formula & symmetry & case & method & bulk modulus [GPa] & measured \\
\hline
cubic perovskite strontium zirconate & - & external pressure of 4.5 GPa & rigid-ion Morse (force field) & 205 & SrZrO3 (Pnma) at ambient pressure: bulk modulus = 157 GPa (powder, quoted from McKnight et al. and Knight and Bull) \\
Li$_4$Mn$_4$PAs$_3$ & P4mm & - & PET-OMat-S (machine-learned potential) & 65 & - \\
Ga$_3$AsSb$_2$ & Imm2 & constrained to the In$_3$AsSb$_2$ lattice & DFT-PBEsol & 18 & - \\
Zn2SnHfO6 & R3 & - & MACE-MPA-0 (machine-learned potential) & 131 & - \\